First-principles data

crystal, space group, case, functional, remark, net magnetic moment μ [Bohr magnetons per atom], experiment
Mn2Sr2O5, Pbam, -1.5% biaxial strain in the (010) plane, PBE+U, not the ground state, 0.89, -
Fe6ZrGe6, P6/mmm, +2.4% biaxial strain in the (11-20) plane, SCAN, -, 1.14, -
MnSe, P63/mmc, -, PW91, -, 0.00, -
WC-type VC, -, -, PBE+rVV10L, -, 0.34, -
ReMoTe4, P-6m2, -, PBE, -, 0.10, -
zircon-type GdAsO4, -, -, PBE+U, -, 1.17, -
Pd3Fe, Pm-3m, on the lattice of Ni3Fe, PBE, -, 0.94, "unstrained Pd3Fe (Cu3Au type, Pm-3m): saturation moment per atom 1.09 μB (0 K, ordered state)"
Co2Pt2SnSb, R3m, -, PBEsol, -, 0.62, -
SnEuGe2P3, Pmc21, -, PBE+U, -, 1.02, -
FeBi2ScO6, R3, +3% biaxial strain in the (0001) plane, mBJ, -, 0.50, -
V2ZrHfS8, P2/m, spins ferromagnetic, LDA (VWN), -, 0.12, -
CrVO4-type PVO4, -, "-3.6% uniaxial strain along [100], other dimensions held", r2SCAN, not the ground state, 0.33, -
Mn6SnGeC2, P4/mmm, "-4.5% biaxial strain in the (001) plane, other dimensions held", PBEsol, -, 0.53, "unstrained MnSn0.166667Ge0.166667C0.333333 (alloy, Pm-3m): saturation moment per atom 0.144 μB (1.8 K, isothermal magnetization M(H))"
Pb2NiF6, Cmce, -, PBE+U, -, 0.22, -
Bi2MnS4, -, "2D sheet, +1% biaxial strain in its plane", AM05, -, 0.71, -
rhombohedral Cr2Se3, -, "+2.4% biaxial strain in the (0001) plane, other dimensions held", r2SCAN, -, 1.20, -